Simulation summary

In experiments on TlSe (I4/mcm), the smallest direct gap is 0.99 eV (in the basal plane, polarised optical measurement). When tetragonal TlSe [I4/mcm, #140] (on the r2SCAN+rVV10 structure) is calculated with r2SCAN0, the calculated Eg (direct) is 1.91 eV. In experiments on LaB6 (Pm-3m), the formation enthalpy is -400.4 kJ/mol (298 K, solution calorimetry in Pt). We ran rev-vdW-DF2 on LaB6 [Pm-3m, #221] and found that its formation energy is -0.57 eV/atom. In experiments on RuSe2 (Pa-3), the volume is 17.41 Å³/atom (diffraction). When RuSe2 [Pa-3, #205] is calculated with MS2, the volume per atom is 17.5 A^3/atom. In the lab, TiAg (P4/nmm) shows a formation enthalpy of -3.199 kJ/mol, or -0.01658 eV/atom (powder, direct synthesis calorimetry). We ran vdW-DF2 on B11 TiAg [P4/nmm, #129] and found that its formation energy is -0.06 eV/atom. When NaCeP2Se6 [P21/c, #14] is calculated with DFT (PBEsol), the a is 12.133 Å, the lattice constant b is 7.687 Å, the cell parameter along the c axis is 11.587 Å and the angle between the a and c axes is 112.02 °. Experimentally, LiCl (Fm-3m) has a formation enthalpy of -408.8 kJ/mol (cubic, 298 K). When rocksalt LiCl [Fm-3m, #225] is calculated with r2SCAN+D4, the formation energy is -2.11 eV/atom. When K4Nb6O17 (Pna21) is measured, the band gap is 3.3 eV. We ran PBE0 on K4Nb6O17 [Pna21, #33] (on the r2SCAN structure) and found that its calculated Eg (direct) is 5.08 eV. When Cs2ZnGe3Te8 [P212121, #19] is calculated with HSE06+D3, the formation energy is -0.47 eV/atom. Experiment gives Tl2Cd2(SO4)3 (P213) a C44 of 19.5 GPa (I (cubic), single crystal, Brillouin scattering). We ran SCAN on Tl2Cd2(SO4)3 [P213] and found that its C33 is 76.4 GPa, its C44 is 17.2 GPa and its C66 is 17.2 GPa. When CaMgSiO4 olivine is calculated with DFT (PBE), the C33 is 210 GPa, the C44 is 56.1 GPa and the C66 is 48.0 GPa. As measured, SmScO3 (Pnma) has a = 5.762, b = 7.967, c = 5.534 Å (diffraction, on the paper's own axes). When SmScO3 [Pnma, #62] is calculated with DFT (PBEsol), the a is 5.745 Å, the lattice constant b is 7.923 Å and the cell parameter along the c axis is 5.483 Å. We ran rVV10 on Be4Si2O7(OH)2 [Cmc21, #36] and found that its isotropic shear modulus is 74.1 GPa, its effective isotropic Young modulus Y is 166 GPa, its Poisson's ratio of a randomly oriented polycrystal is 0.123, its C11 is 209 GPa, its C12 is 11.2 GPa and its C13 is 25.2 GPa. We ran optB88-vdW on CrOCl [Pmmn, #59] and found that its volume per atom is 15.9 A^3/atom. In the lab, Sb2S3 (Pnma) shows a band gap of 1.72 eV (orthorhombic, 298 K, direct). When stibnite (Sb2S3) is calculated with r2SCAN+rVV10, corrected for spin-orbit coupling, the calculated bandgap energy is 1.42 eV. Experiment gives MgTi2O5 (Cmcm) a volume of 11.37 Å³/atom (diffraction). When karrooite (MgTi2O5) is calculated with DFT-LDA, the volume per atom is 11.0 A^3/atom. We ran r2SCAN+rVV10 on sursassite Mn2Al3Si3O11(OH)3 and found that its C33 is 290 GPa, its C44 is 68.6 GPa and its C66 is 93.7 GPa. When TiNiSb [F-43m] is calculated with vdW-DF2, the total magnetic moment per atom is 0.00 μB per atom. In the lab, AgInTe2 (I-42d) shows a volume of 33.02 Å³/atom (diffraction). We ran r2SCAN+D4 on chalcopyrite AgInTe2 and found that its volume per atom is 33.6 A^3/atom. We ran r2SCAN meta-GGA on 9R-BaRuO3 [R-3m] (remark: the same as without the splitting, since it is a metal in r²SCAN) and found that its top Γ-point phonon frequency ν_max with the long-range dipole-dipole (LO-TO) correction is 639 cm-1. We ran DFT (PBE) on CaWO4 [I41/a, #88] and found that its top Γ-point phonon frequency ν_max with the long-range dipole-dipole (LO-TO) correction is 892 cm-1. When δ′-LiAl3 [Pm-3m] is calculated with DFT-LDA, the isotropic shear modulus is 46.8 GPa, the effective isotropic Young modulus Y is 115 GPa, the Poisson's ratio of a randomly oriented polycrystal is 0.227, the C11 is 143 GPa, the C12 is 33.6 GPa and the C13 is 33.6 GPa. In the lab, NbMn2 (P63/mmc) shows a = 4.891, c = 7.969 Å (MgZn2 type (C14)). We ran DFT (PBEsol) on C14 NbMn2 and found that its a is 4.753 Å and its cell parameter along the c axis is 7.799 Å. We ran optB86b-vdW on Co2Al5 [P63/mmc, #194] and found that its total magnetic moment per atom is 0.00 μB per atom. Measurements on YbSe (Fm-3m) find a formation enthalpy of -443.9 kJ/mol (298 K). When rocksalt YbSe is calculated with HSE06 hybrid DFT, the formation energy is -2.16 eV/atom.